Calculated properties

ordered Ge0.5Si0.5O2 in Cmmm, orthorhombic, (010) surface, 12.3 Å film by DFT (PBEsol) → calculated energy band gap 2.33 eV
ordered GeSe0.75S0.25 in R3m, rhombohedral by HSE06@PBE → calculated energy band gap 0.40 eV; vs observed: GeSe0.75S0.25 (alloy, Pnma): band gap 1.27 eV (nanostructure, diffuse reflectance)
BiSbSe2Te in R3m, rhombohedral by r2SCAN+D4 → calculated energy band gap 0.57 eV; vs observed: BiSbSe2Te (alloy, R-3m): band gap 0.26 eV (5 K, onset of infrared transmittance)
wurtzite zinc(II) sulfide, (10-10) surface, 9.8 Å film by DFT (LDA) → calculated energy band gap 2.16 eV; vs observed: bulk ZnS (2H, P63mc): band gap 3.91 eV (2 K, gap at Gamma)
3R-molybdenum(IV) sulfide in R3m, rhombohedral by hybrid DFT (HSE06) → calculated energy band gap 1.33 eV
chalcopyrite copper aluminum telluride, (110) surface, 10.8 Å film by hybrid DFT (HSE06) → calculated energy band gap 1.70 eV; vs observed: bulk CuAlTe2 (I-42d): band gap 2.06 eV (approximate)
1T-hafnium(IV) selenide, atomically thin sheet, 2 layers by HSE06@PBE → calculated energy band gap 1.20 eV; vs observed: bulk HfSe2 (P-3m1): band gap 1.1 eV
B1 yttrium mononitride by DFT (PBE) → calculated energy band gap 0.20 eV; vs observed: band gap 1.5 eV
Si2As2O in Cmc21, (010) surface, 12.6 Å film by DFT (PBEsol) → calculated energy band gap 0.51 eV
InGaO3 in R-3, rhombohedral by PBE0@PBE → calculated energy band gap 3.64 eV; vs observed: InGaO3 (β-Ga2O3 type, C2/m): band gap 3.3 eV (approximate)
strontium dihydride (SrH2) in Fm-3m, cubic by WC → calculated energy band gap 0.52 eV
calcium zirconium oxide (CaZrO3) in P3m1, trigonal, (11-20) surface, 5.3 Å film by DFT (LDA) → calculated energy band gap 3.48 eV